In the lab, VO (Fm-3m) shows a formation enthalpy of -100 kcal/mol (298 K). According to DFT-LDA, VO (space group R3̄m) (R3̄m symmetry prior to optimization) (remark: doubtful: it includes the strain energy of another functional's geometry) has a formation energy of -2.01 eV per atom. According to r2SCAN meta-GGA, Ba₃PbO₄ (space group Amm2) has a formation energy of -2.46 eV per atom. At the DFT-LDA level, B2 TaRu (space group Pm-3m) shows a formation energy of -0.24 eV per atom. According to r2SCAN meta-GGA, Ca₂AuZn₂ (space group Immm) (remark: doubtful: it includes the strain energy of another functional's geometry) has a formation energy of -0.49 eV per atom. According to DFT (PBEsol), MgCu₂GeSe₄ (space group I4̄2m) has a formation energy of -0.46 eV per atom. At the DFT (PBEsol) level, Y₂Pt₁₀Cd₃Ga (space group Amm2) shows a formation energy of -0.65 eV per atom. According to DFT-LDA, Cu₂CdSiS₂Se₂ (space group C2) (remark: doubtful: it includes the strain energy of another functional's geometry) has a formation energy of -0.46 eV per atom. At the SevenNet-l3i5 (machine-learned potential) level, NiPt₂PdSi₄ (space group Pm) shows a formation energy of -0.61 eV per atom. According to HSE06 hybrid DFT, CaTiN2 (space group I41/amd) has a formation energy of -1.26 eV per atom. At the MS-B86bl level, MgPt₅P (space group P4/mmm) shows a formation energy of -0.60 eV per atom. According to DFT (PBEsol), TaVIr₆ (space group P6̄m2) has a formation energy of -0.57 eV per atom. According to PET-MAD-S 1.6 (machine-learned potential), Cu₂CdSnS₂Se₂ (space group Amm2) has a formation energy of -0.50 eV per atom. According to TM, Hg₃PbTe₄ (space group Pm3̄m) has a formation energy of -0.09 eV per atom. When MnNi2Al (alloy, Pm-3m) is measured, the formation enthalpy is -128 kJ/mol (high-temperature direct reaction calorimetry). According to DFT (PBEsol), MnNi₂Al (space group P4/mmm) has a formation energy of -0.35 eV per atom. According to vdW-DF2, Mg7In (space group P-6m2) has a formation energy of -0.01 eV per atom. At the PET-OMAD-S (machine-learned potential) level, MgSnBi2 (space group I-42d) shows a formation energy of 0.03 eV per atom. At the r2SCAN meta-GGA level, ZrCd₂Sb (space group I4̄m2) shows a formation energy of -0.21 eV per atom. According to DFT (PBEsol), Pb2SnZnTe4 (space group R-3m) has a formation energy of -0.27 eV per atom. At the HSE06 hybrid DFT level, Ta2In2C (space group R-3m) (remark: doubtful: it includes the strain energy of another functional's geometry) shows a formation energy of -0.41 eV per atom. At the HSE06+D3(BJ) level, WMo₃S₇Se (space group P3m1) shows a formation energy of -1.02 eV per atom. According to HSE06 hybrid DFT, Pd₂Pt₆In (space group Imm2) has a formation energy of -0.28 eV per atom. According to PET-OMat-S (machine-learned potential), HfTa₅Si₄ (space group P4/m) has a formation energy of -0.61 eV per atom. At the DFT (PBEsol) level, NaBaCdBi (space group P4/nmm) shows a formation energy of -0.40 eV per atom. At the PET-OMat-S (machine-learned potential) level, Y3TiCo8 (space group R3m) shows a formation energy of -0.18 eV per atom.